DFT results

Q: What does DFT-r2SCAN give for tetragonal Ni6GaAs (nickel gallium arsenide) (space group P4/mmm)?
A: The volume is 11.1 Å³/atom.

Task: estimate the DFT-r2SCAN result for monoclinic InAlTe3 (indium aluminum telluride) (space group Cc).
Answer: volume 34.9 Å³/atom

Q: What does DFT-r2SCAN give for phoenicochroite (CrPb2O5)?
A: The volume is 16.3 Å³/atom.
As measured, it has a volume of 16.27 Å³/atom (293 K, diffraction).

Task: estimate the r2SCAN+rVV10 result for trigonal LiCaNi2P2 (lithium calcium nickel phosphide) (space group P-3m1).
Answer: volume 14.1 Å³/atom

Q: What does DFT-r2SCAN give for rhombohedral Sr2Au6Ge3 (strontium gold germanide) (space group R-3c)?
A: The volume is 21.2 Å³/atom.

Task: estimate the r2SCAN+rVV10 result for orthorhombic CoTmO3.
Answer: volume 9.8 Å³/atom
As measured, it has a volume of 10.13 Å³/atom (diffraction).

Q: What does DFT-HSE06 give for orthorhombic RbF·H2O (space group Pnma)?
A: The volume is 14.5 Å³/atom.

Task: estimate the DFT-r2SCAN result for tetragonal CdZnS2 (cadmium zinc sulfide) (space group P-4m2).
Answer: volume 22.3 Å³/atom